Simulation summary

Compound  Symmetry  Case  Functional  Remark  Result  observed
calcium aluminum oxide CaAlO2  #1  -  DFT (r2SCAN)  -  mean atomic volume 12.7 Å^3/atom  -
yttrium zirconium iridium oxide YZrIrO6  #150  -  DFT (r2SCAN)  -  net magnetization 0.00 μB per atom  -
lanthanum manganese nitride La2MnN2  #139  -  DFT (r2SCAN)  -  maximum magnetic moment on an individual atom 3.13 μ_B; magnetization 0.00 T; abs(P(E_F)) 0.00 %; energy of the lowest non-ferromagnetic order relative to the ferromagnetic state -12 meV per magnetic atom  -
tin oxide SnO2  #150  -  r²SCAN+rVV10  -  calculated lowest direct bandgap 1.91 eV  SnO2 (P42/mnm): band gap = 3.6 eV (bulk)
GaScSiO5  #14  -  DFT (r2SCAN)  -  mean atomic volume 11.7 Å^3/atom  -
Fe6IrO12  R-3  -  DFT (r2SCAN)  -  maximum magnetic moment on an individual atom 3.71 μ_B; magnetization 0.00 T; energy of the lowest non-ferromagnetic order relative to the ferromagnetic state -95.8 meV per magnetic atom  -
Mn2Sr2NCl5  #113  -  r²SCAN+U+rVV10  -  net magnetization 0.00 μB per atom  -
gold tin oxide Au2SnO4  #15  -  r²SCAN+rVV10  -  formation energy from the elements -0.82 eV per atom  -
CaBeC2O6  #7  (110) surface  DFT (r2SCAN)  -  surface energy 0.57 J m-2  -
FeRh11Bi36 intermetallic  #147  -  r²SCAN+rVV10  the magnetic order is undecided  net magnetization 0.02 μB per atom  -
zirconium tin oxide ZrSn2O4  #139  -  DFT (r2SCAN)  -  modulus of rigidity (G) 46 GPa; elastic modulus (E) 110 GPa  -
2D layered perovskite Cs3Sb2I9  -  (0001) surface  DFT (r2SCAN)  -  ionization potential 5.75 eV  Cs3Sb2I9 (P-3m1): ionisation energy = 5.6 eV (film, photoelectron spectroscopy)
MgMoO3  Cmcm  -  r²SCAN+U  -  calculated density 5.02 g/cc; formation energy with respect to competing phases 225 meV/atom  -
zinc tin oxide Zn2SnO4  #12  -  r²SCAN+rVV10  -  mean atomic volume 12.1 Å^3/atom  -
Mn2NbSn  Fm-3m  element: Sn  r²SCAN, with a core hole  -  mean E_B(Sn 3d5/2) with the core hole included 485.21 eV; ΔE_B of Sn 3d5/2 (max − min over sites) 0.00 eV  -
Mn4SiTe2  I4/mmm  -  the RPA on the spins' coupling (on r²SCAN+U's orbitals)  -  FM stabilisation energy in the random-phase approximation (RPA) -455 meV per magnetic atom  -